Simulation summary

formula & symmetry & case & theory & remark & result & lab value \\
\hline
MgHgZn$_{4}$S$_{6}$ & P3m1, trigonal & neutral Mg on the Zn site (site 4 of 4), 36 atoms/cell & hybrid DFT (HSE06) & - & calculated widest gap near the Fermi level 2.123 eV; calculated gap between filled and empty levels 2.123 eV & - \\
pyrite-type GeN2 & Pa-3 & - & SCAN0 & - & calculated widest gap near the Fermi level 4.966 eV; calculated gap between filled and empty levels 4.966 eV & - \\
delafossite copper gallium oxide & - & substitutional Nb on the Ga site, with 25% niobium & HISS & doubtful: the cells may differ in a second way, such as a distortion that only some of them made, so their differences needn't come from the stated change & calculated widest gap near the Fermi level 1.344 eV; calculated gap between filled and empty levels 1.192 eV & undoped CuGaO2 (R-3m): band gap = 2.55 eV (powder, optical absorption) \\
CdHg$_{2}$STe$_{2}$ & Cm, monoclinic & - & M06-SX & - & calculated widest gap near the Fermi level 0.882 eV; calculated gap between filled and empty levels 0.882 eV & - \\
Zr$_{2}$TiS$_{6}$ & P$\bar{3}$m1, trigonal & neutral S vacancy defect (site 2 of 3), 36 atoms/cell & HSE06+D3(BJ) & doubtful: the moment doesn't fit the electron count, so bands are partly filled on this k-mesh & calculated widest gap near the Fermi level 0.338 eV; calculated gap between filled and empty levels 0.000 eV; net spin moment of the cell 1.5 μB; largest spin moment on one atom 0.195 μB & - \\
Cd$_{3}$Zn$_{3}$STe$_{5}$ & P1, triclinic & substitutional Al on the Zn site (site 1 of 3), substituted fraction x = 1/6 & hybrid DFT (HSE06) & - & calculated widest gap near the Fermi level 1.417 eV; calculated gap between filled and empty levels 0.000 eV & - \\
Na$_{2}$Li$_{2}$HfO$_{4}$ & C2/m, monoclinic & neutral Na vacancy defect, 27 atoms/cell & vdW-DF-cx & - & calculated widest gap near the Fermi level 3.647 eV; calculated gap between filled and empty levels 0.000 eV & - \\
TiSi$_{4}$C$_{5}$ & Cm, monoclinic & substitutional P on the C site (site 3 of 5), with 6.67% phosphorus & r2SCAN+D3(BJ) & doubtful: the cell isn't fully relaxed & calculated widest gap near the Fermi level 1.558 eV; calculated gap between filled and empty levels 0.000 eV & - \\